[r2SCAN+rVV10] Cu2TiS3 (Pmmn), ISPIN = 1: volume = 19 Å³/atom
[r2SCAN+rVV10] ReRhP2 (C2/m): volume = 15 Å³/atom
[r2SCAN+U] Na3Ni2RuO6 (Fddd): volume = 10 Å³/atom
[DFT (r2SCAN)] PtSi3 (I4mm): volume = 19 Å³/atom
[DFT (r2SCAN)] LaVMn2 (P4/nmm): volume = 19 Å³/atom
[r2SCAN+rVV10] PtOF2 (P21/c): volume = 11 Å³/atom
[DFT (r2SCAN)] Co2SiO4 (Fddd): volume = 10 Å³/atom [experiment: Co2SiO4 (Pnma): volume 10.62 Å³/atom (diffraction)]
[r2SCAN+rVV10] MoAu3P2 (Cmc2_1): volume = 17 Å³/atom
[DFT (r2SCAN)] Cu4MoO5 (I-4): volume = 14 Å³/atom
[r2SCAN+rVV10] TbTiVN4 (Pna2_1): volume = 13 Å³/atom
[DFT (r2SCAN)] Mg2VO4 (Imma): volume = 10 Å³/atom
[r2SCAN+rVV10] PtWSe3 (P3): volume = 21 Å³/atom
[r2SCAN+rVV10] RhAs4 (P1): volume = 20 Å³/atom
[DFT (r2SCAN)] TaVWCrAgAl (P4/nmm): volume = 15 Å³/atom
[DFT (r2SCAN)] Hf6CrMn3Ga2N2 (R-3m): volume = 16 Å³/atom
[r2SCAN+rVV10] Mg2Ti(CN2)N2 (Pm), ISPIN = 1: volume = 10 Å³/atom
[DFT (r2SCAN)] Mn7Ir4Ga (I-4m2): volume = 14 Å³/atom
[r2SCAN+rVV10] SO (P3_1): volume = 20 Å³/atom
[DFT (r2SCAN)] BaTi3Ga5 (Pmm2): volume = 20 Å³/atom
[DFT (r2SCAN)] wolframite-type MgMoO4: volume = 11 Å³/atom [experiment: MgMoO4 (C2/m): volume 13.23 Å³/atom (293 K, diffraction)]
[DFT (r2SCAN)] VPd2 (Cmcm): volume = 14 Å³/atom [experiment: VPd2 (Immm): volume 14.18 Å³/atom (diffraction)]
[r2SCAN+U] CoFe3V2O10 (C2): volume = 12 Å³/atom
[r2SCAN+rVV10] TiCoNi2Sb4 (P3m1): volume = 18 Å³/atom
[r2SCAN+rVV10] YAg3PdO4 (Pnma): volume = 15 Å³/atom
[DFT (r2SCAN)] Sr6(O2)7 (C2/m): volume = 16 Å³/atom
[r2SCAN+rVV10] Ca2SnS4 (P2_1/m): volume = 28 Å³/atom
[r2SCAN+D4] Ge3As2Se6 (R-3m): volume = 22 Å³/atom
[DFT (r2SCAN)] Fe24AsSe3S20 (Cmm2): volume = 20 Å³/atom
[r2SCANh] Lu2MgTaO5N (P21): volume = 12 Å³/atom
[r2SCAN+rVV10] Sc2WN4 (Pnma): volume = 13 Å³/atom
[r2SCAN+U] La2MgNiO5 (C2/c): volume = 13 Å³/atom
[DFT (r2SCAN)] MnZr2Se4 (C2/m): volume = 22 Å³/atom